Computed values

Task: estimate the PBEsol result for Ga3Al3Sb2PAs3 (Cm) (-1.5% uniaxial strain along [100]).
Answer: hole effective mass (harmonic mean over directions) 0.153 m₀, strain energy E_s 1.798 meV per atom and uniaxial stress σ (positive in tension) -1.525 GPa

Q: What does HSE06 give for LiTcO4 (Cmcm) (on the lattice of LiMnO4)?
A: The calculated band-gap energy is 4.52 eV.

Task: estimate the BEEF-vdW result for Mo4CrMn3 (P4/mmm) (remark: doubtful).
Answer: density of states within about 0.2 eV of the Fermi energy 1.192 states/eV per atom, spin polarisation of the electronic states near the Fermi level 47.14 % and largest atomic spin magnetic moment 1.974 μB

Q: What does PBEsol+DMFT give for GaCo4Mg3 (P4/mmm) (same cell size and shape as Mg3Rh4Ga)?
A: The calculated band-gap energy is 0.00 eV.

Q: What does PBEsol give for Os4Sr2GeP3 (Amm2)?
A: The density of states within about 0.2 eV of the Fermi energy is 0.384 states/eV per atom.

Q: What does HSEsol give for Ti2Ca2As2OCl2 (I4/mmm) (+1.5% (001) biaxial strain)?
A: The largest atomic spin magnetic moment is 0.827 μB.

Q: What does HSE06 give for ordered In0.125Ga0.375Al0.5Sb (R3m)?
A: The calculated band-gap energy is 0.91 eV.

Q: What does r2SCAN give for ScTe2 (Immm)?
A: The maximum first-shell bond length around scandium is 3.183 Å.

Task: estimate the optB88-vdW result for Ir6Hf3ScY2 (Immm) (remark: doubtful: it includes the strain energy of another functional's geometry).
Answer: E_f -0.95 eV/atom

Task: estimate the PBEsol result for ordered Ga0.25Al0.75As (R3m) (-3% equibiaxial strain in (0001), other strain components zero).
Answer: mean nearest-neighbour distance 2.404 Å, smallest first-neighbour distance of gallium 2.402 Å and maximum first-shell bond length around gallium 2.418 Å

Task: estimate the PBEsol result for TiAg2BeTe4 (Ama2).
Answer: calculated smallest direct gap 0.398 eV

Task: estimate the HISS result for Ni6Co2FeMn3 (Pmm2) (+1% (001) biaxial strain).
Answer: magnetization M 1.83 μB per atom

Task: estimate the AK13 result for MgAsP (C222) ([001]–[010] shear strain: +1.5%).
Answer: calculated smallest direct gap 2.107 eV

Q: What does LDA give for TiSb4 (Ibam)?
A: The average volume per atom is 24.2 Å³ per atom.

Task: estimate the rVV10 result for SnZnSeTe (P3m1).
Answer: isotropic shear modulus μ (Hill approximation) 11.69 GPa, isotropic Young's modulus in the Voigt–Reuss–Hill (VRH) scheme 30.94 GPa, elastic tensor component C11 58.47 GPa, elastic tensor component C12 26.90 GPa, elastic tensor component C13 14.57 GPa and elastic tensor component C33 41.23 GPa

Q: What does r2SCAN give for RuMg2H6 (Fm-3m) (pressurized to 3 GPa)?
A: The average volume per atom is 7.7 Å³ per atom.

Task: estimate the HLE17 result for MgPb4Se2Te3 (I4mm).
Answer: calculated band-gap energy 1.13 eV

Q: What does PBEsol give for ordered Zr0.5Ti1.5B (P-1)?
A: The E_f is -0.53 eV/atom.

Task: estimate the HSE06 result for ordered RbCuS0.5Te0.5 (Amm2) (-1.5% strain applied along the [010] axis).
Answer: calculated smallest direct gap 2.589 eV

Q: What does AM05 give for Sc4AsSe3 (I4/mmm)?
A: The E_f is -1.67 eV/atom.

Task: estimate the rVV10 result for C6Cl4O2 (P21/c).
Answer: hole effective mass (harmonic mean over directions) 2.212 m₀

Q: What does HLE17 give for Al5NiMn4 (P4/mmm)?
A: The magnetization M is 1.23 μB per atom.
As measured, Ni0.2Mn0.8Al (alloy, Pm-3m) has a saturation moment per atom of 0.62 μB (4 K, vibrating sample magnetometry).

Task: estimate the r2SCAN result for Ag3NaC4N4S4 (P1) (remark: doubtful: it includes the strain energy of another functional's geometry).
Answer: E_f 0.02 eV/atom

Task: estimate the CHGNet 0.3.0 (machine-learned potential) result for layered perovskite TiSr2O4 (+1.5% (001) biaxial strain).
Answer: strain energy E_s 3.756 meV per atom and half-trace of the in-plane stress tensor (compression negative) 2.664 GPa

Task: estimate the M06 result for Pb3Zn3Se4Te2 (P3m1).
Answer: calculated smallest direct gap 1.689 eV

Task: estimate the PBEsol result for IrPt5Ge3 (Amm2).
Answer: average volume per atom 15.1 Å³ per atom

Q: What does MEAM (force field) give for α-PtTi (+4.5% axial strain along [010] at fixed cross-section)?
A: The strain energy E_s is 21.42 meV per atom and the uniaxial stress σ (positive in tension) is 8.963 GPa.

Task: estimate the HSE06 result for FePt2Co6 (C2/m).
Answer: density of states within about 0.2 eV of the Fermi energy 0.323 states/eV per atom, spin polarisation of the electronic states near the Fermi level -27.31 % and largest atomic spin magnetic moment 3.272 μB

Task: estimate the LDA (VWN) result for CuTiSc2 (P4/mmm) (-1% strain applied along the [001] axis).
Answer: density of states within about 0.2 eV of the Fermi energy 1.185 states/eV per atom and Fermi velocity averaged over the Fermi surface 2.380 10⁵ m/s

Q: What does WC give for CoLaAs2 (P4/nmm) (same cell size and shape as LaCoSb2)?
A: The magnetization M is 0.26 μB per atom.

Q: What does r2SCAN give for CuAl3P2S2 (P-4m2) (on the lattice of CuAl3P2Se2)?
A: The elastic tensor component C33 is 94.86 GPa, the elastic tensor component C44 is 51.46 GPa, the ν_H is 0.220, the v_L (polycrystal) is 6.614 km/s, the transverse sound velocity v_t of the polycrystalline aggregate is 3.965 km/s and the θ_D^el is 472.9 K.

Q: What does WC give for inverse Heusler CoFe2Ge (+1% (110) biaxial strain)?
A: The density of states within about 0.2 eV of the Fermi energy is 0.468 states/eV per atom, the Fermi velocity averaged over the Fermi surface is 3.841 10⁵ m/s, the spin polarisation of the electronic states near the Fermi level is 31.94 % and the largest atomic spin magnetic moment is 2.638 μB.